Calculated properties

Crystal & Symmetry & System & observed & Theory & V/N [A^3/atom] \\
\hline
Pb₃Si₅C₄Ge₄ & Pm & - & - & PET-OMat-S (machine-learned potential) & 18.1 \\
ordered In₀.₇₅Al₀.₂₅P & Cm & -0.8% [001] uniaxial strain & - & r2SCAN & 24.2 \\
cubic perovskite YAlO₃ & - & - & YAlO3 (P63/mmc): volume 12.34 Å³/atom (diffraction) & PET-OMat-S (machine-learned potential) & 10.2 \\
ordered WS₀.₂₅Se₁.₇₅ & P3m1 & ε_biax = +2.4% in the (0001) plane & - & GFN1-xTB (tight binding) & 19.3 \\
ordered Zr₀.₅Ti₀.₅I₄ & P2 & - & - & PET-OMAD-S+D3(BJ) (machine-learned potential) & 34.0 \\
PbZnSSe & P3m1 & - & - & PBE & 29.0 \\
Cu & - & - & volume 11.81 Å³/atom (diffraction) & PBEsol & 11.2 \\
Ta₄InTe₄Se₄ & F-43m & - & - & PBEsol & 25.6 \\
TaWMo₃P₅ & P3m1 & ε_biax = -1.6% in the (10-10) plane & - & PET-MAD-S 1.6 (machine-learned potential) & 14.4 \\
CsMoF3 & Pm-3m & - & - & MACE-MPA-0 (machine-learned potential) & 20.4 \\
omega-phase Zr & - & - & Zr (Im-3m): volume 23.72 Å³/atom (diffraction) & PET-OMat-S (machine-learned potential) & 23.2 \\
ordered Sn₀.₂₅Ge₀.₆₂₅Si₀.₁₂₅ & Pm & +3% [100] uniaxial strain & - & PBEsol & 25.6 \\
wurtzite AlN & P63mc & - & volume 10.43 Å³/atom (diffraction) & LDA & 10.3 \\
YNdO₃ & P3m1 & under 2 GPa pressure & - & PET-OMat-S (machine-learned potential) & 14.5 \\
In₆WO₁₂ & R-3 & - & volume 12.19 Å³/atom (diffraction) & PET-OMAD-S (machine-learned potential) & 12.4 \\
Ga₅BN₄As₂ & P3m1 & - & - & r2SCAN & 13.5 \\